γ′-Fe4N (Pm-3m) by r2SCANh -> magnetization M 2.25 Bohr magnetons per atom [experiment: saturation moment per atom 1.8 μB (approximate, magnetometer)]
CdI2-type TiTe2 by PBEsol -> magnetization M 0.00 Bohr magnetons per atom
CsCl-type LuPd (Pm-3m) by r2SCAN0 -> magnetization M 0.00 Bohr magnetons per atom
BaMnO3 (P63mc) by SCAN (remark: in its own antiferromagnetic order) -> magnetization M 0.00 Bohr magnetons per atom
Ru2MnGe (Fm-3m) by HSE06+D3 (remark: in its own antiferromagnetic order) -> magnetization M 0.00 Bohr magnetons per atom
lacunar spinel GaV4Se8 (F-43m) by revPBE+D3 -> magnetization M 0.38 Bohr magnetons per atom [experiment: GaV4Se8 (rhombohedral lacunar spinel, R3m): saturation moment per atom 0.06462 μB (single crystal, in a saturating field, SQUID magnetometry)]
L12 Fe3Pt (Pm-3m) by r2SCAN -> magnetization M 2.35 Bohr magnetons per atom [experiment: saturation moment per atom 2.2 μB (Cu3Au (L1_2) type, ordered, extrapolated to 0 K, magnetization)]
monoclinic Bi3FeMo2O12 by r2SCAN+D3 (remark: D3 may have made this false; in its own antiferromagnetic order) -> magnetization M 0.00 Bohr magnetons per atom
NaCeP2Se6 (P21/c) by revPBE -> magnetization M 0.10 Bohr magnetons per atom
mcconnellite (CuCrO2) by PBE+U (remark: in its own antiferromagnetic order) -> magnetization M 0.00 Bohr magnetons per atom
Mo5Ge3 (P63/mcm) by HSE06 -> magnetization M 0.27 Bohr magnetons per atom
WCl4 (C2/m) by HSE06+D3 -> magnetization M 0.00 Bohr magnetons per atom
YbB6 (Pm-3m) by vdW-DF3-opt2 -> magnetization M 0.00 Bohr magnetons per atom
rock-salt CrN by optB86b-vdW (remark: in its own antiferromagnetic order) -> magnetization M 0.00 Bohr magnetons per atom
Ce15B8N25 (R-3c) by revPBE -> magnetization M 0.11 Bohr magnetons per atom
alpha-MnSO4 by PBEsol (remark: in its own antiferromagnetic order) -> magnetization M 0.00 Bohr magnetons per atom
chalcocyanite (CuSO4) by SCAN (remark: in its own antiferromagnetic order) -> magnetization M 0.00 Bohr magnetons per atom
orthoferrite YbFeO3 by LDA -> magnetization M 0.40 Bohr magnetons per atom [experiment: saturation moment per atom 0.009 μB (orthoferrite, in a saturating field, weak ferromagnetic moment of canted antiferromagnet)]
Mn3Sn (P63/mmc) by r2SCAN+D4 (remark: in its own antiferromagnetic order) -> magnetization M 0.00 Bohr magnetons per atom
Cu2MnAl Heusler alloy (Fm-3m) by rVV10 -> magnetization M 0.86 Bohr magnetons per atom [experiment: saturation moment per atom 1.02 μB (0 K)]
CeWO4Cl (Pc) by RPBE -> magnetization M 0.11 Bohr magnetons per atom
CeCo3B2 (P6/mmm) by PBE -> magnetization M 0.00 Bohr magnetons per atom
lacunar spinel AlV4S8 (F-43m) by PBE0 -> magnetization M 0.54 Bohr magnetons per atom
ScNi2 (Fd-3m) by BEEF-vdW -> magnetization M 0.00 Bohr magnetons per atom